Calculated properties

crystal	space group	case	observed	method	remark	volume [Å³ per atom]
stannous telluride	Pm-3m	-	SnTe (Fm-3m): volume 31.45 Å³/atom (diffraction)	PET-MAD-S 1.6 (machine-learned potential)	-	29.3
InGa3SbAs3	P3m1	-	-	r²SCAN	-	25.7
zirconium monosulfide	P4/nmm	-3% (110) biaxial strain	unstrained ZrS (P4/nmm): volume 19.88 Å³/atom (diffraction)	LAK	-	17.9
CoPtFe₆	P-6m2	-	-	r²SCAN	not the ground state	12.6